Computed values

trigonal Ge3Si5C4 [P3m1]
functional: DFT (PBE)
formation energy from the elements: 0.8 eV/atom

spinel cadmium indate [Fd-3m]
functional: DFT (PBEsol)
remark: doubtful: it includes the strain energy of another functional's geometry
formation energy from the elements: -1.5 eV/atom

Sn3Si5 [R3m]
functional: PET-OMat-S (machine-learned potential)
formation energy from the elements: 0.2 eV/atom

CuGaSn2O6 [R3]
functional: DFT (PBE)
formation energy from the elements: -1.4 eV/atom

rock-salt ZnS [Fm-3m]
functional: PBE+D3(BJ)
remark: doubtful: it includes the strain energy of another functional's geometry
formation energy from the elements: -0.7 eV/atom
experiment: ZnS (phase not stated): formation enthalpy = -48.5 kcal/mol, or -1.05 eV/atom (298 K)

Eu2SeTe [R-3m]
functional: DFT (PBE)
formation energy from the elements: -1.9 eV/atom

orthorhombic SnGeS3Se [Ima2]
functional: SevenNet-0 (machine-learned potential)
formation energy from the elements: -0.3 eV/atom

PtNi [R-3m]
functional: DFT (PBEsol)
formation energy from the elements: 0.0 eV/atom
experiment: PtNi (P4/mmm): formation enthalpy = -19 kJ/mol (298 K, calorimetry)